First-principles data

h-tungstia (space group P6/mmm, hexagonal), -0.8% uniaxial strain along [0001] | PBEsol | volume 15.0 Å³ per atom; vs experiment: unstrained WO3 (P6/mmm): volume 14.99 Å³/atom (diffraction)
barium titanium oxide (Ba4Ti3O10) (space group Cmce, orthorhombic), at 6 GPa | r2SCAN | longest distance from Ba to its first shell of neighbours 2.821 Å | change in volume -4.087 %
carborundum (space group P-6m2, hexagonal) | non-SCC DFTB (tight binding) (remark: doubtful: the cell is unstable against strain in DFT) | shear modulus (Hill average) 181.5 GPa | Young's modulus (Hill average) 483.6 GPa | Poisson's ratio (Hill average) 0.332 | longitudinal speed of sound in a polycrystal 15.88 km/s | transverse speed of sound in a polycrystal 7.963 km/s | elastic Debye temperature 1174 K; vs experiment: SiC (3-layer polytype, F-43m): Debye temperature 1110 K (calorimetric, T→0 limit from published cryogenic heat capacities); SiC (6H, P63mc): Young's modulus 450 GPa (approximate value); SiC (phase not stated): shear modulus 186 GPa, Poisson's ratio 0.14 (ceramic grade SiC-3), longitudinal speed of sound 11400 m/s, transverse speed of sound 7600 m/s (ceramic, 1.8% porosity)
hafnium nickel germanide (Hf4Ni7Ge6) (space group Im-3m, cubic), +3% biaxial strain in the (001) plane | r2SCAN | volume 14.6 Å³ per atom
zirconium titanium nitride (Zr2TiN3) (space group P2/m, monoclinic) | PW91 | formation energy -1.96 eV per atom
ordered InP0.5Sb0.5 (space group P3m1, trigonal) | PBEsol | formation energy -0.08 eV per atom
Co4InTl intermetallic (space group P-6m2, hexagonal), at 6 GPa | CHGNet 0.3.0 (machine-learned potential) | volume 14.1 Å³ per atom
PdNi intermetallic (space group Pm-3m, cubic) | LDA | density of states within about 0.2 eV of the Fermi level 1.690 states/eV per atom | mean Fermi velocity 2.662 10⁵ m/s | spin polarisation near the Fermi level -34.01 % | largest spin moment on one atom 0.546 μB
SrFeNO2 (space group P4/mmm), -1% biaxial strain in the (001) plane | PBEsol | density of states within about 0.2 eV of the Fermi level 0.413 states/eV per atom | spin polarisation near the Fermi level 7.85 % | largest spin moment on one atom 2.304 μB
ordered Ga0.75Al0.25P (space group Cm, monoclinic) | r2SCAN+D3(BJ) | volume 20.3 Å³ per atom
tausonite (strontium titanium trioxide), -1% uniaxial strain along [001] | vdW-DF | energy relative to the unstrained cell 0.987 meV/atom | uniaxial stress, positive in tension -2.641 GPa
ordered Sc0.75Al0.25N (space group R-3m, rhombohedral), +0.75% biaxial strain in the (10-10) plane | PBE | calculated smallest direct gap 1.489 eV
molybdic anhydride, 2D slab | PBE | calculated smallest direct gap 2.770 eV
vanadium iron antimonide (VFeSb) (space group F-43m, cubic), on the lattice of NbFeSb | r2SCAN (remark: doubtful; without LO-TO splitting) | highest zone-center phonon 228 cm⁻¹
CoNi2O6Te (space group R3, rhombohedral), +3% shear strain between [11-20] and [0001] | PBE | calculated band gap 0.00 eV
Dion–Jacobson layered perovskite CsLaNb2O7, +2% uniaxial strain along [100], other dimensions held | PBE (remark: doubtful) | hole mass (harmonic mean over directions) 1.637 m_e